At the rVV10 level, TaSi4C3Ge2 (P3m1, no. 156) shows a crystallographic density Dx of 5.356 g/cc, an average nearest-neighbor distance of 2.101 Å, a lattice parameter along the a axis of 3.062 Å, a c lattice constant of 18.12 Å and a mean distance between the Ta site and its first-shell neighbors of 2.126 Å.
According to DFT (PBE), InGaAl2N4 (P3m1) has a volume per atom of 12.2 A^3/atom.
At the MACE-MPA-0 (machine-learned potential) level, MgGeCSe (R3m, no. 160) shows a bulk modulus of 57 GPa.
According to DFT (PBEsol), ordered GaP0.75As0.25 (Amm2, no. 38) (+2.25% uniaxial strain along [100]) (remark: doubtful) has an average ε∞ of 11.45 and a directionally averaged long-wavelength refractive index of 3.384.
At the r²SCAN+rVV10 level, Ga2CS (R3m) shows a me* of 0.33 m_0.
According to GW (G₀W₀@PBE), half-Heusler lithium zinc nitride has a calculated direct band gap of 1.083 eV. When it is measured, the band gap is 1.91 eV (at an unstated temperature).
According to LDA (VWN), Ga3P2Sb (P2/m, no. 10) (on the lattice of Ga3As2Sb) has a DOS near EF (about ±0.4 eV) of 0.511 states/eV per atom.
According to DFT (PBEsol), delta-titanium(III) nitride has a DOS near EF (about ±0.2 eV) of 0.398 states/eV per atom and a mean Fermi speed of 7.423 10⁵ m/s.
At the PET-OMat-S+D3(BJ) (machine-learned potential) level, Zn2Sc2S5 (zinc scandium sulfide) (P-3m1, no. 164) shows a frequency of the lowest Γ-point optical mode (negative values denote imaginary frequencies) of -56.18 1/cm.
At the DFT (PBE) level, intermetallic ZnTiIr2 (Fm-3m, no. 225) (-0.8% biaxial strain in the (111) plane) (remark: doubtful) shows a DOS near EF (about ±0.2 eV) of 0.103 states/eV per atom.
At the r2SCAN meta-GGA level, CSi7 (R3m) shows a heat of formation of 0.22 eV per atom.
According to rVV10, 2H-tungsten(IV) sulfide has a C33 of 59.47 GPa, a C44 of 14.58 GPa and a Poisson's ratio (Voigt–Reuss–Hill average) of 0.234.
At the r2SCAN meta-GGA level, ScGaAl2N4 (scandium gallium aluminum nitride) (Pm, no. 6) shows a me* of 0.32 m_0.
At the DFT (PBE) level, Mg4ZrSiO8 (C2/m, no. 12) shows a bulk modulus of 143 GPa.
According to MACE-MPA-0 (machine-learned potential), Ca2CuSbO4 (P4/mmm) has a frequency of the lowest Γ-point optical mode (negative values denote imaginary frequencies) of -150.1 1/cm.
At the PET-OMat-S+D3(BJ) (machine-learned potential) level, Ti2Sn2S7Se (P3m1, no. 156) shows a volume per atom of 21.1 A^3/atom.
According to r²SCAN+rVV10, ordered CdSe0.5Te0.5 (R3m, no. 160) (+2% biaxial strain in the (0001) plane, other dimensions held) (remark: without LO-TO splitting) has a highest optical phonon frequency at Γ of 169 1/cm.
According to SevenNet-l3i5 (machine-learned potential), Hf2TiMoSi4 (Pm) has a Hill shear modulus of 73.21 GPa, a VRH-averaged elastic modulus E of 192.8 GPa, a Poisson's ratio (Voigt–Reuss–Hill average) of 0.317, a vL (polycrystal) of 5.828 km s⁻¹, a polycrystalline transverse sound velocity of 3.016 km s⁻¹ and a θD^el of 400.5 K.
According to r2SCAN meta-GGA, nickel monosilicide (Pmmn, no. 59) (+2.4% uniaxial strain along [010]) has a volume per atom of 11.3 A^3/atom. In the lab, unstrained NiSi (Pnma) shows a volume of 12.09 Å³/atom (diffraction).
At the DFT (PBE) level, Ba2BiNbO6 (Fm-3m) shows a C44 of 37.22 GPa, a Poisson's ratio (Voigt–Reuss–Hill average) of 0.314, a vL (polycrystal) of 5.326 km s⁻¹, a polycrystalline transverse sound velocity of 2.773 km s⁻¹ and a θD^el of 364.6 K.
According to GFN1-xTB (tight binding), TiO2(B) (C2/m) (-3% biaxial strain in the (001) plane) has a calculated energy gap of 2.11 eV. When TiO2 (TiO2 (B), C2/m) is measured, the band gap is 3.0 eV (n-type).
At the PET-OMat-S (machine-learned potential) level, rutile molybdenum(IV) oxide (P42/mnm, no. 136) (started as rutile) shows a volume per atom of 12.0 A^3/atom. Experimentally, it has a volume of 11.02 Å³/atom (diffraction).
At the DFT (PBEsol) level, Rb2Zr2O5 (rubidium zirconium oxide) (P4/mmm, no. 123) shows a calculated energy gap of 1.92 eV.
According to PBE+U, ZnInMnO4 (Imma) has a heat of formation of -1.90 eV per atom.
According to DFT (PBEsol), a 2D sheet of MoReS4 (molybdenum rhenium sulfide) (+1% uniaxial strain along a shortest lattice vector, other dimensions held) has a frequency of the lowest Γ-point optical mode (negative values denote imaginary frequencies) of 107.6 1/cm.
At the DFT (PBEsol) level, W3MoO12 (I4mm) (-0.8% uniaxial strain along [110]) (remark: doubtful) shows a mh* (harmonic average over directions) of 1.638 m_0.
According to HSE06@PBE, Na2HgI4 (sodium mercury iodide) (I-4, no. 82) (+2% biaxial strain in the (001) plane, other dimensions held) has a calculated energy gap of 3.23 eV.
At the r2SCAN meta-GGA level, VTa3Si4 (Pmmm) shows a crystallographic density Dx of 9.774 g/cc, an average nearest-neighbor distance of 2.561 Å, a lattice parameter along the a axis of 3.512 Å, a cell length b of 3.689 Å, a c lattice constant of 9.260 Å and an average nearest-neighbor distance at the 12-coordinate V site of 2.713 Å.
According to DFT-LDA, Sc2CuS3Se (P-6m2, no. 187) has a DOS near EF (about ±0.2 eV) of 0.429 states/eV per atom and a maximum site-projected spin moment of 0.000 Bohr magnetons.
At the DFT (PBEsol) level, alpha-elemental boron (R-3m, no. 166) (+1.2% shear strain between [1-100] and [0001]) (remark: without LO-TO splitting) shows a highest optical phonon frequency at Γ of 1184 1/cm.
At the r²SCAN+D3(BJ) level, KBe2BO3F2 (R32, no. 155) shows a me* of 0.58 m_0.
According to PET-MAD-S 1.6 (machine-learned potential), TaZr2NbSi4 (Pmmm) has a volume per atom of 17.0 A^3/atom.